Formula; Symmetry; System; Functional; Remark; Result; expt.
tetragonal Nb-Zn-Al compound NbZn2Al3; P4/mmm, #123; -; r2SCAN meta-GGA; -; ΔHf -0.08 eV atom⁻¹; -
trigonal Ni-Cd compound Ni2Cd3; P-3m1, #164; on the lattice of Pd2Cd3; r2SCAN meta-GGA; -; "⟨dNN⟩ 2.654 Å; Ni-site bond length averaged over the 11 nearest neighbours 2.838 Å"; -
AgBrCl; P2/m; -; HSE06+D3(BJ); -; volume per atom 25.2 Å³ per atom; -
monoclinic sodium thallium iron selenide (NaTlFe2Se4); C2, #5; on the lattice of NaTlFe2S4; DFT (PBEsol); -; "⟨dNN⟩ 2.439 Å; Se-site bond length averaged over the 2 nearest neighbours 2.268 Å"; -
tetragonal Pd-Cu-Ga compound PdCuGa2; P4/mmm, #123; -; HSE06 hybrid DFT; doubtful: it includes the strain energy of another functional's geometry; ΔHf -0.40 eV atom⁻¹; -
tetragonal potassium lithium telluride (KLiTe); P4/nmm, #129; -; mBEEF; -; ΔHf -1.24 eV atom⁻¹; -
monoclinic copper bismuth telluride (Cu3BiTe4); C2/m, #12; -; DFT (PBEsol); without LO-TO splitting; highest Γ-point phonon frequency 214 cm⁻¹; -
Ta5Fe; Cmmm; -; r2SCAN meta-GGA; -; near-Fermi-level density of states (DOS, window half-width ≈ 0.2 eV) 0.748 states/eV per atom; -
MgAgScTe3; Cm; -; HSE06 hybrid DFT; -; computed electronic band gap 2.24 eV; -
monoclinic Co-Pt compound CoPt2; C2/m, #12; -; HISS; -; "near-Fermi-level density of states (DOS, window half-width ≈ 0.4 eV) 0.346 states/eV per atom; spin polarization ratio near the Fermi energy -22.10 %; max. atomic spin moment ms 2.519 μB"; -
La2SeF2Cl2; R-3m; -1.2% uniaxial strain along [1-100]; rVV10; -; "energy relative to the unstrained structure 0.977 meV/atom; axial stress under uniaxial loading (tensile positive) -1.145 GPa"; -
orthorhombic Sr-Rh-Zn compound Sr2RhZn; Amm2, #38; -; vdW-DF2; -; "near-Fermi-level density of states (DOS, window half-width ≈ 0.2 eV) 0.524 states/eV per atom; average band velocity magnitude at EF 4.223 10⁵ m/s"; -
tetragonal In3PTe2; I4/mmm, #139; -; r2SCAN meta-GGA; doubtful: it relaxed to a cell whose proportions differ from the given one's by over 8%; volume per atom 27.8 Å³ per atom; -
hexagonal Hf-Ga-Al compound HfGaAl; P-6m2, #187; -; MS1; -; ΔHf -0.37 eV atom⁻¹; -
orthorhombic SnAg2STe2; Cmc2_1, #36; -; DFT-LDA; -; volume per atom 28.7 Å³ per atom; -
tetragonal niobium selenide (NbSe4); P4/mcc, #124; -; DFT-LDA; -; near-Fermi-level density of states (DOS, window half-width ≈ 0.2 eV) 0.273 states/eV per atom; -
ZrS2; R-3m; -1% biaxial strain in the (0001) plane; PET-OMAD-S+D3(BJ) (machine-learned potential); without LO-TO splitting; highest Γ-point phonon frequency 361 cm⁻¹; unstrained ZrS2 (1T trigonal (phase I), P-3m1): highest zone-centre phonon = 332.7 cm⁻¹ (powder, Raman scattering)
hexagonal gallium arsenide (GaAs); P6_3/mmc, #194; -; vdW-DF3-opt1; -; near-Fermi-level density of states (DOS, window half-width ≈ 0.2 eV) 0.435 states/eV per atom; -
rhombohedral Ge3Si; R3m, #160; -1% biaxial strain in the (0001) plane; GW (G0W0@HSE06); -; computed electronic band gap 0.99 eV; -
tetragonal Be4SeTe3; P-4m2, #115; at 4 GPa; DFT (PBEsol); without LO-TO splitting; highest Γ-point phonon frequency 588 cm⁻¹; -
ε-TiO; -; +4.5% biaxial strain in the (0001) plane, other dimensions held; PET-OMat-S (machine-learned potential); -; "energy relative to the unstrained structure 61.39 meV/atom; mean in-plane stress (negative in compression) 18.63 GPa"; -
rhombohedral cadmium zinc selenide (Cd2Zn5Se7); R3m, #160; on the lattice of Cd2Zn5S7; HSE06 hybrid DFT; -; computed electronic band gap 2.22 eV; -
cubic Ta-Cu-In compound TaCu2In; Fm-3m, #225; -; OFR2; -; "near-Fermi-level density of states (DOS, window half-width ≈ 0.2 eV) 0.463 states/eV per atom; average band velocity magnitude at EF 3.794 10⁵ m/s"; -
orthorhombic Mo6B3C; Amm2, #38; -; r2SCAN+SOC; -; ΔHf -0.20 eV atom⁻¹; -
tetragonal Rh-In compound RhIn2; P4/mmm, #123; -; r2SCAN-L; -; "average band velocity magnitude at EF 6.934 10⁵ m/s; total energy with respect to the I4/mcm structure 2.56 meV/atom"; -
rhombohedral ZrHfGeP; R3m, #160; -; PET-OMat-S (machine-learned potential); -; bulk modulus K 118 GPa; -
rhombohedral scandium aluminum nitride (Sc3Al2N5); R-3m, #166; +2% biaxial strain in the (0001) plane; SCAN; -; computed minimum vertical band gap 2.113 eV; -
K6B2Sb2AsP; P1; -; DFT (PBEsol); -; computed electronic band gap 1.45 eV; -
MgZrPdCu; F-43m; -; HSEsol+SOC; -; "near-Fermi-level density of states (DOS, window half-width ≈ 0.2 eV) 0.683 states/eV per atom; average band velocity magnitude at EF 4.579 10⁵ m/s"; -
MgHgS2; Pmn21; on the lattice of MgHgSe2; r2SCAN meta-GGA; -; lowest q = 0 optical phonon frequency ν_opt (minus sign if imaginary) 27.75 cm⁻¹; -
orthorhombic Fe-Al compound FeAl; Imma, #74; +2% biaxial strain in the (001) plane; WC; -; net magnetization 0.95 μB per atom; -
tetragonal TlNa2PSe4; I-42m, #121; at 6 GPa; PET-OMat-S (machine-learned potential); -; volume per atom 24.1 Å³ per atom; -